Calculated properties

Formula; Symmetry; System; measured; Functional; Remark; εs
pyrochlore scandium disilicate; Fd-3m; at 6 GPa; -; DFT-PBEsol; -; 20.5
trigonal ordered Sn0.125Si0.875C; P3m1; -; -; r2SCAN+D3(BJ); -; 10.3
rhombohedral GaAl4P4As; R3m; at 6 GPa; -; DFT-PBEsol; -; 10.7
wurtzite GaN; P63mc; -1% uniaxial strain along [0001]; unstrained GaN (wurtzite, P63mc): static permittivity 8.9 (298 K); DFT-PBEsol; -; 10.3
w-BN; P63mc; +2.4% uniaxial strain along [1-100], other dimensions held; unstrained BN (phase not stated): static permittivity 7.1 (298 K, from infrared measurement); DFT-PBE; -; 7.0
orthorhombic PZT 50/50; Pmm2; -; PbZr0.5Ti0.5O3 (alloy): static permittivity 625 (bulk ceramic); DFT-PBE; -; 142.0
TiSnO4; F-43m; -; -; DFT-PBEsol; -; 4.8
cubic Cs2AgYCl6 (cesium silver yttrium chloride); Fm-3m; +2% biaxial strain in the (001) plane, other dimensions held; -; DFT-PBEsol; -; 13.7
wurtzite GaP; P63mc; -; GaP (zincblende, F-43m): static permittivity 11.1 (298 K); DFT-PBEsol; doubtful; 12.3
rosiaite-type lead metaantimonate; -; +2.4% biaxial strain in the (10-10) plane; -; DFT-r2SCAN; -; 20.8
rock-salt KCl; Fm-3m; -; static permittivity 4.64; DFT-PBEsol; -; 5.2
cubic K2VSbO6; Fm-3m; at 9 GPa; -; DFT-PBE; doubtful; 45.0
rutile (titanium dioxide); -; -2% uniaxial strain along [100]; unstrained TiO2 (rutile, P42/mnm): static permittivity 173 (single crystal, along the principal crystal axis); DFT-PBEsol; -; 363.4
orthorhombic ordered Cd0.5Zn0.5Se; Pmn21; -; -; DFT-PBE; doubtful; 11.5
lime (CaO); -; -; static permittivity 11.8 (ceramic, at 1 MHz); DFT-r2SCAN; -; 14.1
Y2GaAl3N6; P3m1; -; -; DFT (LDA); doubtful; 43.0
tetragonal GaAl2P3 (gallium aluminum phosphide); I-4m2; +1% biaxial strain in the (100) plane; -; DFT-PBEsol; -; 11.4
orthorhombic ordered Ge0.5Si0.5O2; Cmmm; -; -; DFT-PBEsol; -; 12.2
Cs2O; R-3m; -3% uniaxial strain along [1-100]; -; DFT-PBE; doubtful; 12.0
trigonal sulfur; P3221; -; S (Fddd): static permittivity 4.1; PBE+D3(BJ); -; 6.1
tetragonal ordered Hf0.5Zr0.5O2; P-4m2; -1% biaxial strain in the (001) plane; Hf0.5Zr0.5O2 (orthorhombic Pca2_1 (ferroelectric), Pca21): static permittivity 32 (film, 10 nm, 300 K, capacitance-electric field measurement); DFT-PBEsol; -; 42.8
layered lithium niobite; -; +1% biaxial strain in the (11-20) plane, other dimensions held; -; DFT-PBEsol; -; 15.3
trigonal Ga2AlPAs2; P3m1; -; -; r2SCAN+D3(BJ)-ATM; -; 11.6
cubic Cs4TiSe4 (cesium titanium selenide); P-43m; -; -; DFT-PBEsol; -; 8.2
Ga3AlN4; P-43m; +2% biaxial strain in the (001) plane, other dimensions held; -; DFT-PBEsol; -; 10.5
Y3TlZnP4; P-43m; +1.6% biaxial strain in the (001) plane, other dimensions held; -; DFT-PBE; -; 12.4
ilmenite NaSbO3; R-3; -1% biaxial strain in the (0001) plane; -; DFT-PBEsol; -; 7.6
Hf2SnSiO8; I-4m2; +1.5% biaxial strain in the (001) plane; -; DFT-PBE; -; 36.4
t-hafnia; -; -; HfO2 (phase not stated): static permittivity 25 (bulk value); DFT-PBE; -; 136.6
tetragonal PbTiO3; P4mm; +1.6% uniaxial strain along [110]; unstrained PbTiO3 (perovskite, P4mm): static permittivity 200 (approximate value); DFT-PBEsol; -; 134.6
potassium magnesium fluoride fluoroperovskite; -; +1% biaxial strain in the (110) plane, other dimensions held; unstrained KMgF3 (Pm-3m): static permittivity 5.39 (single crystal, infrared reflectivity at room temperature); DFT-PBE; -; 7.3
KBe2BO3F2; R32; at 15 GPa; -; DFT-PBEsol; -; 5.2